- Ga2AlPAs2 (Pm), +2% biaxial strain in the (001) plane, other dimensions held: HSE06@PBE computed VBM–CBM gap 1.65 eV
- AgTlZn2H6 (P4/mmm, tetragonal), under 5 GPa: LDA electronic density of states near the Fermi level (within about 0.2 eV) 0.098 states/eV per atom
- Ga2NP (P3m1, trigonal), +0.75% axial strain in the [11-20] direction: PBE strain energy 0.308 meV/atom, uniaxial stress σ (positive in tension) 0.965 GPa
- 2H-BaMnO3 (P63/mmc, hexagonal): PBEsol (remark: not the ground state) average volume per atom 13.5 Å^3/atom; vs measured: volume 13.54 Å³/atom (diffraction)
- KTiHf2O6 (Fm-3m, cubic): MACE-MPA-0 (machine-learned potential) (remark: without LO-TO splitting) highest Γ-point phonon frequency 874 1/cm
- InGaNAs (Pm, monoclinic), +1% axial strain in the [010] direction: PBE electronic density of states near the Fermi level (within about 0.2 eV) 0.096 states/eV per atom
- NiAs-type CrSb, under 10 GPa: MACE-MPA-0 (machine-learned potential) average volume per atom 18.7 Å^3/atom; vs measured: CrSb (P63/mmc) at ambient pressure: volume 19.88 Å³/atom (diffraction)
- Y3ScO6 (R3), +0.5% biaxial strain in the (10-10) plane: PBEsol conduction-band effective mass 0.65 m0
- BiSb3SeTe5 (Imm2, orthorhombic), biaxial ε_∥ = +1.5%, (001) plane: vdW-DF-cx electronic density of states near the Fermi level (within about 0.2 eV) 0.562 states/eV per atom
- PtNi4Zn5 (C2/m, monoclinic), -1.5% axial strain in the [100] direction: PET-OMat-S (machine-learned potential) strain energy 0.931 meV/atom, uniaxial stress σ (positive in tension) -1.524 GPa
- SiO2 (I41/amd): LDA (remark: doubtful: it includes the strain energy of another functional's geometry) energy difference ΔE with respect to the Pccn phase -45.08 meV/atom
- Al5BN6 (R3, rhombohedral), (0001)-plane biaxial strain: +1%, cell clamped out of plane: PBEsol hole effective mass m_h* harmonically averaged over directions 0.668 m0, strain energy 3.175 meV/atom, average in-plane stress (tensile positive) 5.394 GPa
- 3R-InSe, +2.25% axial strain in the [11-20] direction: LDA (remark: doubtful: the gap is so narrow that the bands may be crossed or inverted) computed VBM–CBM gap 0.05 eV; vs measured: unstrained InSe (layered bulk crystal, polytype not specified, R3m): band gap 1.35 eV (optical transmission)
- NbHf3O8 (P2/m), +3% uniaxial strain along [010]: r2SCAN lattice parameter along the a axis 4.785 Å, b 3.259 Å, length of lattice vector c 9.546 Å, D_calc 8.439 g/cm3, mean NN distance 2.055 Å, d_min(Hf–first shell) 2.052 Å
- NbTi3Si2Ge2 (Pmm2): r2SCAN average volume per atom 15.7 Å^3/atom
- HfMo2Cr (P2/m, monoclinic): rSCAN electronic density of states near the Fermi level (within about 0.2 eV) 0.823 states/eV per atom, average Fermi velocity 4.554 10⁵ m/s
- Sn3HfO8 (Cmmm), on the lattice of Sn3GeO8: PBE (remark: without LO-TO splitting) highest Γ-point phonon frequency 806 1/cm
- TaTiWMo (Pmmn), +3% uniaxial strain along [100]: PBEsol average volume per atom 16.2 Å^3/atom
- AlN, two-dimensional crystal: HSE06 computed VBM–CBM gap 4.00 eV
- Sn2Ge3Se5 (C2/m), +2% biaxial strain in the (001) plane: rev-vdW-DF2 average volume per atom 26.0 Å^3/atom
- Mn3CuAs2 (P4mm, tetragonal), +1.2% axial strain in the [110] direction: PBEsol electronic density of states near the Fermi level (within about 0.2 eV) 0.633 states/eV per atom, spin polarization P close to the Fermi level -51.32 %, maximum spin magnetic moment on a single atom 3.091 Bohr magnetons, strain energy 0.962 meV/atom, uniaxial stress σ (positive in tension) 2.083 GPa
- ordered Na0.5Li0.5C (Imm2, orthorhombic), biaxial ε_∥ = +3%, (010) plane: PBE b 5.033 Å, length of lattice vector c 6.153 Å, D_calc 1.390 g/cm3, mean NN distance 1.821 Å, out-of-plane strain normal to (010) -1.252 %
- Ge8SSe3Te4 (Pm, monoclinic), +2.4% axial strain in the [010] direction: rev-vdW-DF2 longest S bond length in the first coordination shell 2.586 Å, mean ε_trans -0.884 %
- YCl3, two-dimensional crystal: HSE06 computed smallest valence-to-conduction band gap at the same k-point 6.459 eV
- Fe5Si3 (P63/mcm, hexagonal): PBEsol electronic density of states near the Fermi level (within about 0.4 eV) 0.876 states/eV per atom, spin polarization P close to the Fermi level -34.73 %, maximum spin magnetic moment on a single atom 1.684 Bohr magnetons; vs measured: ordered moment 1.05 μB (D8_8 (Mn5Si3 type), for Fe, 0 K, 4d site)
- Cu2GaAlO4 (Pnnm, orthorhombic), biaxial ε_∥ = -1.5%, (001) plane: PBEsol lattice parameter along the a axis 4.979 Å, b 11.18 Å, length of lattice vector c 2.942 Å, D_calc 5.834 g/cm3, mean NN distance 1.850 Å, d_min(Ga–first shell) 1.966 Å
- rock-salt TaC (Fm-3m): optB88-vdW electronic density of states near the Fermi level (within about 0.2 eV) 0.328 states/eV per atom, average Fermi velocity 9.287 10⁵ m/s
- TiW (Cmmm, orthorhombic), +3% axial strain in the [010] direction: WC computed VBM–CBM gap 0.00 eV
- cubic ZrO2 (Fm-3m): r2SCAN (remark: without LO-TO splitting) highest Γ-point phonon frequency 575 1/cm; vs measured: ZrO2 (monoclinic, P21/c): highest zone-centre phonon 753 cm⁻¹ (powder, Raman spectroscopy)
- Bi2FeAlO6 (R3, rhombohedral), -1.5% axial strain in the [0001] direction: HSEsol (remark: not the ground state) maximum spin magnetic moment on a single atom 4.185 Bohr magnetons
- ordered Hf0.5Ti0.5O2 (I-4m2, tetragonal), biaxial ε_∥ = +0.5%, (110) plane: CHGNet 0.3.0 (machine-learned potential) strain energy 0.309 meV/atom, average in-plane stress (tensile positive) 0.728 GPa
- BiNbC2 (P3m1, trigonal): PBE+D3(BJ) average volume per atom 17.3 Å^3/atom